Calculated properties

BeTeO4 [#82] by LAK => arithmetic mean of the Voigt and Reuss shear moduli 18.38 GPa, VRH Young's modulus 44.29 GPa, second-order elastic constant C11 57.51 GPa, second-order elastic constant C12 -8.50 GPa, second-order elastic constant C13 21.34 GPa
Fe8Co7Pd [#123] by EAM (force field) => arithmetic mean of the Voigt and Reuss shear moduli 63.74 GPa, VRH Young's modulus 171.4 GPa, second-order elastic constant C11 223.2 GPa, second-order elastic constant C12 168.9 GPa, second-order elastic constant C13 168.7 GPa, second-order elastic constant C33 200.5 GPa
Sn3SiO8 [P2] by DFT-PBEsol => arithmetic mean of the Voigt and Reuss shear moduli 95.48 GPa, VRH Young's modulus 248.4 GPa, polycrystalline Poisson's ratio ν (Hill average) 0.301, longitudinal sound speed in the polycrystalline material 7.155 km s⁻¹, polycrystalline shear wave velocity 3.818 km s⁻¹
CsLu2CAs [P4mm] by PET-OMat-S (machine-learned potential) => arithmetic mean of the Voigt and Reuss shear moduli 14.52 GPa, VRH Young's modulus 37.35 GPa, second-order elastic constant C11 65.96 GPa, second-order elastic constant C12 41.10 GPa, second-order elastic constant C13 9.13 GPa, second-order elastic constant C33 37.22 GPa
HfNbN2 [P-6m2] by PET-OMat-S (machine-learned potential) => arithmetic mean of the Voigt and Reuss shear moduli 149.8 GPa, VRH Young's modulus 383.0 GPa, second-order elastic constant C11 515.7 GPa, second-order elastic constant C12 180.8 GPa, second-order elastic constant C13 167.7 GPa, second-order elastic constant C33 529.8 GPa
wurtzite AlAs by DFT-r2SCAN => arithmetic mean of the Voigt and Reuss shear moduli 43.62 GPa, VRH Young's modulus 109.9 GPa, structural energy difference relative to the Pa-3 form -173.1 meV/atom, polycrystalline Poisson's ratio ν (Hill average) 0.260, empirically estimated Vickers hardness 6.587 GPa; vs measured: AlAs (F-43m): shear modulus = 44 GPa, Young's modulus = 116 GPa; AlAs (sphalerite, F-43m): microindentation hardness = 5 GPa (50 g load); AlAs (zincblende, F-43m): Poisson's ratio = 0.26
Cd2HgS2Se [#44] by Stillinger-Weber (force field) => arithmetic mean of the Voigt and Reuss shear moduli 32.13 GPa, VRH Young's modulus 81.62 GPa, polycrystalline Poisson's ratio ν (Hill average) 0.270, longitudinal sound speed in the polycrystalline material 4.096 km s⁻¹, polycrystalline shear wave velocity 2.298 km s⁻¹, elastic Debye temperature θD 257.5 K
wurtzite ZnS [P63mc] by AM05 => arithmetic mean of the Voigt and Reuss shear moduli 34.59 GPa, VRH Young's modulus 90.11 GPa, second-order elastic constant C11 124.6 GPa, second-order elastic constant C12 56.61 GPa, second-order elastic constant C13 43.64 GPa; vs measured: shear modulus = 33.3 GPa (single crystal), Young's modulus = 87.3 GPa (single crystal), C11 = 124 GPa (single crystal, ultrasonic), C12 = 60 GPa (wurtzite (2H), single crystal, 298 K), C13 = 50.9 GPa
Co4SiGe3 [#146] by DFT-r2SCAN => arithmetic mean of the Voigt and Reuss shear moduli 95.12 GPa, VRH Young's modulus 244.5 GPa, second-order elastic constant C11 323.6 GPa, second-order elastic constant C12 130.1 GPa, second-order elastic constant C13 115.8 GPa, second-order elastic constant C33 335.5 GPa
LiCdPO4 [#82] by DFT-PBE => arithmetic mean of the Voigt and Reuss shear moduli 21.30 GPa, VRH Young's modulus 56.92 GPa, second-order elastic constant C11 83.97 GPa, second-order elastic constant C12 41.75 GPa, second-order elastic constant C13 49.22 GPa
Zr2TiSiO8 [#35] by rigid-ion Morse (force field) => arithmetic mean of the Voigt and Reuss shear moduli 131.2 GPa, VRH Young's modulus 336.1 GPa, polycrystalline Poisson's ratio ν (Hill average) 0.281, longitudinal sound speed in the polycrystalline material 9.439 km s⁻¹, polycrystalline shear wave velocity 5.208 km s⁻¹, elastic Debye temperature θD 775.6 K
Zr3W3C5 [#8] by MACE-MPA-0 (machine-learned potential) => arithmetic mean of the Voigt and Reuss shear moduli 138.4 GPa, VRH Young's modulus 349.6 GPa, polycrystalline Poisson's ratio ν (Hill average) 0.263, longitudinal sound speed in the polycrystalline material 6.354 km s⁻¹, polycrystalline shear wave velocity 3.605 km s⁻¹, elastic Debye temperature θD 513.6 K
BaAl2 [#227] by MACE-MPA-0 (machine-learned potential) => arithmetic mean of the Voigt and Reuss shear moduli 30.48 GPa, VRH Young's modulus 70.25 GPa, second-order elastic constant C11 81.43 GPa, second-order elastic constant C12 9.81 GPa, second-order elastic constant C44 27.37 GPa, polycrystalline Poisson's ratio ν (Hill average) 0.152
InAl2As3 [Cm] by MACE-MPA-0 (machine-learned potential) => arithmetic mean of the Voigt and Reuss shear moduli 29.35 GPa, VRH Young's modulus 77.02 GPa, polycrystalline Poisson's ratio ν (Hill average) 0.312, empirically estimated Vickers hardness 4.431 GPa, longitudinal sound speed in the polycrystalline material 4.999 km s⁻¹, polycrystalline shear wave velocity 2.612 km s⁻¹
MgGa2As2 [#166] by PET-MAD-S 1.6 (machine-learned potential) => arithmetic mean of the Voigt and Reuss shear moduli 35.90 GPa, VRH Young's modulus 90.82 GPa, second-order elastic constant C11 117.7 GPa, second-order elastic constant C12 37.90 GPa, second-order elastic constant C13 37.48 GPa, second-order elastic constant C33 117.9 GPa
CoCu2 [#164] by MACE-MPA-0 (machine-learned potential) => arithmetic mean of the Voigt and Reuss shear moduli 66.21 GPa, VRH Young's modulus 173.1 GPa, second-order elastic constant C11 270.6 GPa, second-order elastic constant C12 117.3 GPa, second-order elastic constant C13 75.56 GPa, second-order elastic constant C33 270.8 GPa
Zn2GaAl3O8 [#8] by SevenNet-l3i5 (machine-learned potential) => arithmetic mean of the Voigt and Reuss shear moduli 65.61 GPa, VRH Young's modulus 175.8 GPa
Ta2Ru3Ni3 [#47] by PET-OMat-S (machine-learned potential) => arithmetic mean of the Voigt and Reuss shear moduli 112.7 GPa, VRH Young's modulus 292.2 GPa, polycrystalline Poisson's ratio ν (Hill average) 0.296, longitudinal sound speed in the polycrystalline material 5.502 km s⁻¹, polycrystalline shear wave velocity 2.961 km s⁻¹, elastic Debye temperature θD 412.6 K
RhCu5Al2 [#166] by PET-OMAD-S (machine-learned potential) => arithmetic mean of the Voigt and Reuss shear moduli 33.00 GPa, VRH Young's modulus 92.45 GPa, second-order elastic constant C11 261.3 GPa, second-order elastic constant C12 123.4 GPa, second-order elastic constant C13 83.05 GPa, second-order elastic constant C33 298.5 GPa
alpha-GaN by PET-MAD-S 1.6 (machine-learned potential) => arithmetic mean of the Voigt and Reuss shear moduli 109.5 GPa, VRH Young's modulus 275.1 GPa, second-order elastic constant C11 348.1 GPa, second-order elastic constant C12 126.2 GPa, second-order elastic constant C13 91.93 GPa, second-order elastic constant C33 381.6 GPa; vs measured: shear modulus = 118 GPa, Young's modulus = 308 GPa (single crystal), C11 = 373 GPa (wurtzite, 300 K), C12 = 145 GPa (298 K), C13 = 106 GPa (wurtzite, single crystal, bulk), C33 = 398 GPa (wurtzite)
GaH2F [P4/mmm] by PET-MAD-S 1.6 (machine-learned potential) => arithmetic mean of the Voigt and Reuss shear moduli 48.82 GPa, VRH Young's modulus 120.0 GPa, second-order elastic constant C11 157.5 GPa, second-order elastic constant C12 21.79 GPa, second-order elastic constant C13 6.57 GPa, second-order elastic constant C33 301.7 GPa
2H-SiGe by GFN1-xTB (tight binding) => arithmetic mean of the Voigt and Reuss shear moduli 37.98 GPa, VRH Young's modulus 97.61 GPa, total energy per atom referenced to the zinc-blende (B3) structure 12.79 meV/atom
Al3P2As [#21] by PET-MAD-S 1.6 (machine-learned potential) => arithmetic mean of the Voigt and Reuss shear moduli 44.78 GPa, VRH Young's modulus 112.0 GPa, ω_max(Γ) of the simulation cell 440.8 1/cm, E − E(I-4m2 ordering) -0.610 meV/atom, polycrystalline Poisson's ratio ν (Hill average) 0.251, empirically estimated Vickers hardness 6.761 GPa
wurtzite AlSb [P63mc] by DFT-PBEsol => arithmetic mean of the Voigt and Reuss shear moduli 28.00 GPa, VRH Young's modulus 71.59 GPa, second-order elastic constant C11 95.17 GPa, second-order elastic constant C12 37.42 GPa, second-order elastic constant C13 27.31 GPa; vs measured: AlSb (F-43m): Young's modulus = 83 GPa (polycrystal, 298 K); AlSb (zincblende, F-43m): shear modulus = 31.1 GPa (isotropic polycrystal average)
wurtzite GaAs [#186] by Tersoff (force field) => arithmetic mean of the Voigt and Reuss shear moduli 39.21 GPa, VRH Young's modulus 99.87 GPa, total energy per atom referenced to the zinc-blende (B3) structure 0.00 meV/atom, polycrystalline Poisson's ratio ν (Hill average) 0.274, empirically estimated Vickers hardness 5.920 GPa, longitudinal sound speed in the polycrystalline material 4.864 km s⁻¹; vs measured: GaAs (F-43m): shear modulus = 47 GPa (polycrystal, 298 K), Poisson's ratio = 0.24, Knoop hardness = 7.35 GPa (Knoop microindentation), longitudinal speed of sound = 5.24 km/s; GaAs (zincblende, F-43m): Young's modulus = 120.4 GPa (isotropic polycrystal average)
Bi2O2Te [#139], on the lattice of Bi2O2Se by DFT-PBEsol => arithmetic mean of the Voigt and Reuss shear moduli 53.11 GPa, VRH Young's modulus 138.7 GPa, second-order elastic constant C11 191.3 GPa, second-order elastic constant C12 117.1 GPa, second-order elastic constant C13 83.25 GPa, second-order elastic constant C33 144.0 GPa
C40 NbSi2 [#180] by PET-MAD-S 1.6 (machine-learned potential) => arithmetic mean of the Voigt and Reuss shear moduli 146.5 GPa, VRH Young's modulus 337.8 GPa, second-order elastic constant C11 340.7 GPa, second-order elastic constant C12 45.63 GPa, second-order elastic constant C13 75.00 GPa, second-order elastic constant C33 395.3 GPa; vs measured: shear modulus = 153.2 GPa (single crystal, resonant ultrasound spectroscopy), Young's modulus = 362.8 GPa, C11 = 380.2 GPa (single crystal, resonant ultrasound spectroscopy), C12 = 75.9 GPa (single crystal, resonant ultrasound spectroscopy), C13 = 88.3 GPa (single crystal, resonant ultrasound spectroscopy), C33 = 468 GPa (single crystal, resonant ultrasound spectroscopy)
YScAlN3 [#156] by DFT-PBEsol => arithmetic mean of the Voigt and Reuss shear moduli 122.4 GPa, VRH Young's modulus 305.8 GPa, second-order elastic constant C11 371.8 GPa, second-order elastic constant C12 131.5 GPa, second-order elastic constant C13 97.79 GPa
Hg2SSe [Cm] by MACE-MPA-0 (machine-learned potential) => arithmetic mean of the Voigt and Reuss shear moduli 13.03 GPa, VRH Young's modulus 35.51 GPa, polycrystalline Poisson's ratio ν (Hill average) 0.362, longitudinal sound speed in the polycrystalline material 2.872 km s⁻¹, polycrystalline shear wave velocity 1.335 km s⁻¹, elastic Debye temperature θD 145.5 K
In2AlBi3 [#156], on the lattice of In2AlSb3 by MACE-MPA-0 (machine-learned potential) => arithmetic mean of the Voigt and Reuss shear moduli 8.28 GPa, VRH Young's modulus 23.72 GPa, second-order elastic constant C11 73.25 GPa, second-order elastic constant C12 52.47 GPa, second-order elastic constant C13 50.49 GPa, second-order elastic constant C33 79.17 GPa
Ge5S2Se3 [#12] by MACE-MPA-0 (machine-learned potential) => arithmetic mean of the Voigt and Reuss shear moduli 32.35 GPa, VRH Young's modulus 83.02 GPa, polycrystalline Poisson's ratio ν (Hill average) 0.283, longitudinal sound speed in the polycrystalline material 4.590 km s⁻¹, polycrystalline shear wave velocity 2.524 km s⁻¹, elastic Debye temperature θD 300.2 K
ScSbSe2Te [#160] by MACE-MPA-0+D3(BJ) (machine-learned potential) => arithmetic mean of the Voigt and Reuss shear moduli 19.93 GPa, VRH Young's modulus 49.85 GPa, second-order elastic constant C11 70.60 GPa, second-order elastic constant C12 19.94 GPa, second-order elastic constant C13 16.72 GPa, second-order elastic constant C33 54.51 GPa